SmNbO4 (C2/c): theory against experiment

Static dielectric constant. Calculations give 20.3 with PBE, 15.7 with B3LYP, 19.2 with HSE06+D3, 19.5 with LDA, 16.7 with BLYP, 17.5 with RPBE, 19 with HSEsol, 20 with r2SCAN, 20.5 with HSE06, 17.4 with revPBE, 20.3 with PBE0, 19.6 with r2SCANh, 19.9 with r2SCAN+D4 and 20.9 with PBEsol. Experiment gives 18.8 (ceramic, microwave frequency (GHz)).

Highest zone-center phonon (calculated without LO-TO splitting). Calculations give 810 cm⁻¹ with r2SCAN. In the lab it is 808.7 cm⁻¹ (polycrystal, Raman).

Band gap. Calculations give 0.00 eV with PBEsol+SOC, 0.95 eV with r2SCAN, 1.04 eV with MVS, 4.30 eV with HSE06 and 0.00 eV with PBEsol. Measurements give 4.95 eV (monoclinic fergusonite, powder, UV-vis diffuse reflectance).